Calculated properties

According to BEEF-vdW, La3Rh4Sn4 (No. 71) has a volume of 24 Å³/atom.

At the r2SCAN level, lithium orthoantimonate (Li3SbO4) (No. 139) shows a volume of 9 Å³/atom. Measurements on Li3SbO4 (P2/c) find a volume of 9.49 Å³/atom (293 K, diffraction).